First-principles data

* MgPbN2 [P3m1], at 12 GPa: SCAN volume 14.1 Å³ per atom
* PbSnBi2 [R3m]: DFT (PBE) volume 45.2 Å³ per atom
* HfMoN₂ [P6̄m2], ε_biax = +1% in the (0001) plane: PET-MAD-S 1.6 (machine-learned potential) volume 10.8 Å³ per atom
* LiCdBi [F4̄3m]: PET-OMat-S (machine-learned potential) volume 27.9 Å³ per atom
* Sb₂Te₃ [R3̄m], ε_biax = -0.5% in the (0001) plane: r2SCAN+rVV10 volume 32.8 Å³ per atom [expt.: unstrained Sb2Te3 (R-3m): volume 31.97 Å³/atom (302 K, diffraction)]
* CoAl [P2/m]: PET-OMat-S (machine-learned potential) volume 12.0 Å³ per atom
* SnHgSTe [R3m]: DFT (LDA) volume 31.9 Å³ per atom
* Ga₂AlN₃ [Cmc2₁], ε_biax = -2.4% in the (001) plane: DFT (PBEsol) volume 10.7 Å³ per atom
* K₃TaNb₂O₉ [Cmmm], ε_biax = +1.6% in the (001) plane: MACE-MPA-0 (machine-learned potential) volume 13.6 Å³ per atom
* Ti₂TaNbN₄ [R3m], ε_biax = -0.8% in the (0001) plane: DFT (PBEsol) volume 9.8 Å³ per atom
* MnNiP [Pnma]: DFT (PBE) volume 11.4 Å³ per atom
* Pb₂HfNbO₆ [P4/mmm], uniaxially strained by -1% along [001]: DFT (PBEsol) volume 13.5 Å³ per atom
* calcite-type VBO₃, without spin polarization: vdW-DF-C09 volume 8.6 Å³ per atom [expt.: VBO3 (R-3c): volume 8.64 Å³/atom (diffraction)]
* LaBiTi₂O₆ [P4/mmm], at 12 GPa: LAK volume 12.1 Å³ per atom
* Al₃InAs₄ [P4̄3m]: GFN1-xTB (tight binding) volume 22.6 Å³ per atom
* CsCl-type HfRu: DFT (PBEsol) volume 16.5 Å³ per atom [expt.: volume 16.90 Å³/atom (diffraction)]
* Na₉Ga₄ [Cmcm], ε_biax = -4.5% in the (001) plane: DFT (PBEsol) volume 24.0 Å³ per atom
* orthorhombic InS, at 1 GPa: DFT (PBE) volume 23.9 Å³ per atom [expt.: InS (Pnnm) at ambient pressure: volume 23.29 Å³/atom (diffraction)]
* nitratine (NaNO3) [R-3c], at 1.5 GPa: DFT (PBE) volume 12.4 Å³ per atom [expt.: NaNO3 (R-3c) at ambient pressure: volume 12.48 Å³/atom (293 K, diffraction)]
* NbTi3C2Si2 [Pmm2], +1% biaxial strain in the (010) plane: optB88-vdW volume 14.3 Å³ per atom
* Se [Pbam]: optB86b-vdW volume 24.2 Å³ per atom [expt.: Se (P21/c): volume 30.13 Å³/atom (diffraction)]
* HfNiGe2 [Pmn21], +1.2% uniaxial strain along [001]: SevenNet-0 (machine-learned potential) volume 16.4 Å³ per atom
* PtTe₂ [P3̄m1]: optB88-vdW (remark: doubtful: it relaxed to a cell whose proportions differ from the given one's by over 8%) volume 26.6 Å³ per atom [expt.: volume 24.43 Å³/atom (diffraction)]
* luzonite-type Ga₃InN₄: GFN1-xTB (tight binding) volume 13.8 Å³ per atom